{"formula": "AuAg", "sg": "P-6m2, No. 187", "xc": "GGA-PBE", "atomic volume [Å³ per atom]": 17.9}
{"formula": "PtSn", "sg": "Pm-3m, No. 221", "case": "on the lattice of CoSn", "xc": "GGA-PBEsol", "average nearest-neighbor distance [Å]": 2.687, "mean Pt-site bond distance (CN = 8) [Å]": 2.687}
{"formula": "Hf2ZrNbO8", "sg": "Pmm2", "case": "-1% uniaxial strain along [100]", "xc": "PET-OMAD-S (machine-learned potential)", "E_strain [meV per atom]": 0.919, "stress along the uniaxial loading direction (positive for tension) [GPa]": -2.681}
{"formula": "Cu2CdSiSe4", "sg": "I-4", "case": "+1.5% uniaxial strain along [001]", "xc": "GGA-PBEsol", "atomic volume [Å³ per atom]": 22.2}
{"formula": "VPtSe4", "sg": "P-3m1, No. 164", "xc": "PBE+D3(BJ)", "enthalpy of formation [eV atom⁻¹]": -0.48}
{"formula": "C16 Zr2Ni", "sg": "I4/mcm", "xc": "GGA-PBEsol", "atomic volume [Å³ per atom]": 17.7, "experiment": "volume = 18.32 Å³/atom (diffraction)"}
{"formula": "ScTlSeTe", "sg": "R3m", "xc": "GGA-PBE", "enthalpy of formation [eV atom⁻¹]": -1.08}
{"formula": "PtNi3Si4", "sg": "R3, No. 146", "case": "-4.5% biaxial strain in the (0001) plane, other dimensions held", "xc": "PET-OMAD-S (machine-learned potential)", "E_strain [meV per atom]": 67.36, "half-trace of the in-plane stress tensor (compression negative) [GPa]": -22.45}
{"formula": "NaFeO2", "sg": "C2/m", "xc": "LAK", "net spin moment [Bohr magnetons per atom]": 0.00, "experiment": "NaFeO2 (R-3m): saturation moment per atom = 1.25 μB (in a saturating field, pulsed-field magnetization to 25 T)"}
{"formula": "In2GaP3", "sg": "Imm2, No. 44", "case": "+2.25% shear strain between [010] and [001]", "xc": "GGA-PBEsol", "average nearest-neighbor distance [Å]": 2.419, "shortest bond length from P to its first coordination sphere [Å]": 2.346, "longest center-to-vertex distance in the P coordination polyhedron [Å]": 2.555}
{"formula": "ordered CdS0.875Se0.125", "sg": "P2/m, No. 10", "xc": "HSE", "calculated lowest direct bandgap [eV]": 0.936}
{"formula": "Sr3SiSe", "sg": "P3m1", "xc": "r²SCAN", "enthalpy of formation [eV atom⁻¹]": -0.93}
{"formula": "ordered Ga1.5Al0.5O3", "sg": "Cm, No. 8", "case": "+2% uniaxial strain along [010]", "xc": "PET-MAD-S 1.6+D3(BJ) (machine-learned potential)", "atomic volume [Å³ per atom]": 10.2}
{"formula": "B27 iron monoboride", "case": "-1.5% biaxial strain in the (001) plane", "xc": "GGA-PBE", "longest center-to-vertex distance in the Fe coordination polyhedron [Å]": 2.178, "ε⊥ (normal to the (001) plane) [%]": 1.252}
{"formula": "Mg3Mn4O7", "sg": "Immm", "case": "-1.2% biaxial strain in the (100) plane", "xc": "GGA-PBEsol", "longest center-to-vertex distance in the Mg coordination polyhedron [Å]": 2.171, "ε⊥ (normal to the (100) plane) [%]": 0.855}
{"formula": "face-centered cubic cadmium metal", "xc": "PET-OMat-S (machine-learned potential)", "elastic constant C11 [GPa]": 57.88, "elastic constant C12 [GPa]": 29.34, "elastic constant C44 [GPa]": -3.50}
{"formula": "aluminate sodalite Cd4Al6O12S", "case": "-3% uniaxial strain along [111]", "xc": "GGA-PBE", "E_strain [meV per atom]": 4.528, "stress along the uniaxial loading direction (positive for tension) [GPa]": -2.920}
{"formula": "Ta2S5", "sg": "I4/mmm", "xc": "GGA-PBEsol", "near-Fermi-level density of states (DOS, window half-width ≈ 0.2 eV) [states/eV per atom]": 0.423, "relative energy vs. the Pmm2 polymorph [meV per atom]": 172.8}
{"formula": "body-centered cubic tantalum metal", "xc": "GGA-PBE", "near-Fermi-level density of states (DOS, window half-width ≈ 0.2 eV) [states/eV per atom]": 1.354, "average vF [10⁵ m/s]": 5.873}
{"formula": "cobalt ditelluride", "sg": "Pa-3, No. 205", "xc": "revTPSS", "remark": "doubtful: it includes the strain energy of another functional's geometry", "enthalpy of formation [eV atom⁻¹]": -0.20, "experiment": "CoTe2 (Pnnm): formation enthalpy = -19.5 kcal/mol (measured at 603-723 K, corrected to 298 K with estimated heat capacity change, emf cell)"}
{"formula": "Nb2SeC", "sg": "Imm2, No. 44", "xc": "GGA-PBEsol", "atomic volume [Å³ per atom]": 14.2}
{"formula": "AlB3N4", "sg": "Pmm2, No. 25", "case": "at 4.5 GPa", "xc": "GFN1-xTB (tight binding)", "calculated lowest direct bandgap [eV]": 1.258}
{"formula": "LiAlZr2O6", "sg": "Pmm2, No. 25", "xc": "LAK", "electron effective mass m* [m_e]": 0.55}
{"formula": "SiO2", "sg": "Fd-3m", "case": "+1.2% uniaxial strain along [111]", "xc": "HSE06@PBE", "calculated lowest direct bandgap [eV]": 7.115, "experiment": "unstrained SiO2 (P42/mnm): optical gap = 8.75 eV (single crystal, 290 K, optical absorption threshold)"}